Calculated properties

DFT-r2SCAN gives orthorhombic PtBe2 (space group Fddd, #70) a heat of formation of -0.66 eV per atom.

DFT-r2SCAN predicts that trigonal CaZrTeO6 (space group P312, #149) has an a-axis lattice thermal conductivity at room temperature (r2SCAN, phonon BTE) of 7.07 W/(m·K), a component of the lattice thermal conductivity tensor along b at room temperature (DFT-r2SCAN, BTE) of 7.07 W/(m·K), a lattice contribution to the c-axis thermal conductivity at room temperature from Boltzmann transport theory at the r2SCAN level of 3.85 W/(m·K), a phonon MFP at 50% of cumulative κL at room temperature from the Boltzmann transport equation with r2SCAN of 30.7 nm, a directionally averaged lattice thermal conductivity κl at room temperature for a monoisotopic composition (Peierls–Boltzmann equation, r2SCAN) of 6.07 W/(m·K) and a fractional four-phonon contribution to the inverse lifetime of heat-carrying phonons at room temperature from Boltzmann transport theory at the r2SCAN level of 5.1 %.

DFT-r2SCAN gives cubic Sc6Al2N(100) (space group Fm-3m, #225) a surface energy σ of 1.35 J/m2.

r²SCAN+rVV10 predicts that tetragonal Ag2MgGeSe4 (space group I-4, #82) has a V/N of 25.4 Å3/atom.

HSE06+D3 predicts that Ba5Ti2N6 (space group P-1) has a heat of formation of -1.22 eV per atom.

r²SCAN+U gives monoclinic NiCrO4·H2O(11-2) (space group C2/c, #15) a surface energy σ of 0.46 J/m2.

DFT-HSE06 gives orthorhombic CuGeAsTe (space group Pmn21, #31) (temperature: 300) (remark: without scattering by electrons; metallic, and in good metals electrons carry most of the heat; the lattice part leaves out scattering by electrons, so may be too high) a HSE06 BTE lattice thermal conductivity κL in the best-conducting direction at room temperature of 10.66 W/(m·K), a mean phonon thermal conductivity κph at room temperature for isotopically pure material (Boltzmann transport, HSE06) of 8.90 W/(m·K), an a-axis lattice thermal conductivity at room temperature (BTE, HSE06) of 10.66 W/(m·K), a κL along b at room temperature (BTE, HSE06) of 7.67 W/(m·K) and a κL,c (300 K, BTE, HSE06) of 7.86 W/(m·K).

HSE06, on the structure from r²SCAN+U predicts that rhombohedral BaNi2(AsO4)2 (space group R-3, #148) has an electronic dielectric constant of 3.33.

r²SCAN+U gives monoclinic SrCaCrNbO6 (space group Pc, #7) a largest local moment of 2.38 μB, a saturation magnetic polarisation Js of 0.00 T and an E(lowest non-FM order) − E(FM) of -17 meV per magnetic atom.

r²SCAN+rVV10 gives triclinic RbAg3Te2 (space group P-1, #2) (spin-paired calculation) a V/N of 28.1 Å3/atom. Experiment gives RbAg3Te2 (C2/m) a volume of 28.47 Å³/atom (diffraction).

perturbation theory (r²SCAN) predicts that BiGa2Se4 (space group P4/nnc) (temperature: 900, bands: hse06, carriers: electrons, doping: 19) has an electronic relative permittivity εel provided to AMSET of 8.0.

DFT-r2SCAN predicts that orthorhombic MnFeCo6 (space group Amm2, #38) has a net magnetic moment μ of 2.23 μ_B/atom.

DFT-r2SCAN gives the (010) surface of CuCdAlTe3 (space group Cc) an ionisation energy of 4.92 eV.

DFT-HSE06 gives monoclinic thorium titanate (ThTi2O6) (space group C2/c, #15) a calculated electronic band gap of 4.97 eV.

DFT-r2SCAN gives monoclinic Fe8Si(001) (space group C2/m, #12) a surface energy σ of 2.61 J/m2.

r²SCAN+D4 predicts that the (01-18) surface of Bi8Te3 (space group R-3m) has a surface energy σ of 0.45 J/m2.

r²SCANh gives hexagonal Ba4Nb2O9 (space group P63/m, #176) a V/N of 17.6 Å3/atom.

r²SCAN+rVV10 gives Nd3InS6 (space group Pnnm) an a-axis lattice thermal conductivity at room temperature (r2SCAN, phonon BTE) of 1.22 W/(m·K), a component of the lattice thermal conductivity tensor along b at room temperature (DFT-r2SCAN, BTE) of 1.30 W/(m·K), a lattice contribution to the c-axis thermal conductivity at room temperature from Boltzmann transport theory at the r2SCAN level of 2.99 W/(m·K), a phonon MFP at 50% of cumulative κL at room temperature from the Boltzmann transport equation with r2SCAN of 13.7 nm, a directionally averaged lattice thermal conductivity κl at room temperature for a monoisotopic composition (Peierls–Boltzmann equation, r2SCAN) of 1.85 W/(m·K) and a fractional four-phonon contribution to the inverse lifetime of heat-carrying phonons at room temperature from Boltzmann transport theory at the r2SCAN level of 8.6 %.

DFT-r2SCAN gives monoclinic YGa3N4 (space group Cm, #8) a heat of formation of -0.76 eV per atom.

DFT-r2SCAN predicts that Pt7CdSb2 (space group I4/mmm) has a heat of formation of -0.31 eV per atom.

DFT-r2SCAN gives trigonal YZr2N3 (space group P-3m1, #164) a heat of formation of -1.96 eV per atom.

an independent-particle absorption spectrum (r²SCAN, shifted to PBE0's gap) predicts that pyrochlore yttrium hafnate (space group Fd-3m, #227) (gap: own, wavelength: 589, thickness: 500) has a calculated energy of the absorption threshold above the fundamental gap of 0.90 eV, an optical constant n at 589 nm of 1.96 and a birefringence at 589 nm of 0.000.

r²SCAN+rVV10 gives orthorhombic Tl2Cu3GaSe4(010) (space group C222, #21) a surface energy σ of 0.33 J/m2.

HSE06+D3 predicts that tetragonal Cu2BeSiTe4 (space group I-42m, #121) has a net magnetic moment μ of 0.00 μ_B/atom.

r²SCAN+rVV10 gives orthorhombic Mg2CdZn2Se5(152) (space group Imm2, #44) a surface energy σ of 0.56 J/m2.

time-dependent r²SCAN predicts that monoclinic Mn4PdS8 (space group C2/m, #12) has an energy of the dominant peak in the electron energy-loss spectrum from time-dependent DFT of 22.2 eV.

r²SCAN+rVV10 predicts that the (01-12) surface of Ti3NbAl2 (space group P-3m1) has a vacuum work function of 4.05 eV.

DFT-HSE06 predicts that monoclinic KPt4O8 (space group C2/m, #12) has a calculated electronic band gap of 2.14 eV.

Boltzmann equation in r²SCAN gives rhombohedral Sr2Hf7O16 (space group R-3, #148) a coherence fraction κC/(κP + κC) at room temperature from r2SCAN BTE calculations of 11.00 %, a κL anisotropy (max/min) at room temperature from the r²SCAN phonon BTE of 1.23, a κ_lat along the lowest-conductivity axis (T = 300 K, BTE, r²SCAN) of 5.39 W/(m·K), a mean phonon Γ/ω at room temperature (r2SCAN BTE) of 2.40 % and an average lattice thermal conductivity at room temperature (r2SCAN) of 5.8 W/(m·K).

DFT-r2SCAN predicts that orthorhombic ScInTe3(010) (space group Cmc21, #36) has a surface energy σ of 0.03 J/m2.

phonons at Γ and the response to a field (r²SCAN) predicts that rhombohedral ZnGaAsS (space group R3m, #160) has a zero-frequency dielectric constant ε(0) given to AMSET of 11.0 and an effective polar optical phonon energy of 38 meV.

Boltzmann equation in the hybrid HSE06 predicts that monoclinic CaNiSi2O6 (space group C2/c, #15) has a coherence fraction κC/κL at room temperature (HSE06, BTE) of 7.48 % and an average fractional linewidth Γ/ω at room temperature from the HSE06 phonon BTE of 1.50 %.